crystal & space group & expt. & functional & result \\
\hline
rhombohedral LaNdH$_6$ & #166 & - & DFT (PBE) & volume 10.2 Å³/atom \\
tetragonal SrCo$_2$Ge$_2$ & #139 & - & DFT (PBEsol) & volume 16.9 Å³/atom \\
δ-molybdenum mononitride & #186 & volume 10.01 Å³/atom (diffraction) & r²SCAN+D3(BJ) & volume 9.9 Å³/atom \\
cubic Pt$_2$CuAu & #225 & - & WC & density of states within about 0.2 eV of the Fermi level 0.898 states/eV per atom; mean Fermi velocity 3.277 10⁵ m/s \\